crystal, space group, functional, result, experiment
NaNpO2(CO3), Pmn21, r2SCAN+U, V/N 14 Å3/atom, volume = 14.16 Å³/atom (diffraction)
rhombohedral Ac₃CeCs₃S₈, R3̄m, r2SCAN+rVV10, EFG V_zz (Cs) -11.3 ×10²¹ V/m²; (V_xx − V_yy)/V_zz at the Cs site 0.16; Cs NQCC (absolute value) 0.938 MHz; max. NQR freq. (Cs) 0.201 MHz; EFG V_zz (Ce) 8.06 ×10²¹ V/m²; (V_xx − V_yy)/V_zz at the Ce site 0.00, -